Crystal, Space group, Case, Functional, Remark, Volume [Å³ per atom], observed
BP, P-6m2, -1% biaxial strain in the (0001) plane, LDA, -, 15, unstrained BP (F-43m): volume 11.77 Å³/atom (diffraction)
K5LiS6, Amm2, -, PET-OMAD-S (machine-learned potential), -, 28, -
ordered GaAs0.2Sb0.8, I-4m2, -, PBE, -, 29, -
Au3Cu3In2Sn, P3m1, -, SevenNet-0 (machine-learned potential), doubtful: it relaxed to a cell whose proportions differ from the given one's by over 8%, 20, -
AgCuSn, I4mm, at 4 GPa, PBE, -, 17, -
SiGe, Imm2, -, PBEsol, -, 21, -
rutile GeO2, -, at 3 GPa, PET-MAD-S 1.6 (machine-learned potential), -, 9, GeO2 (P42/mnm) at ambient pressure: volume 9.22 Å³/atom (diffraction)
Fe3Zn, Pm-3m, -, PBEsol, -, 11, -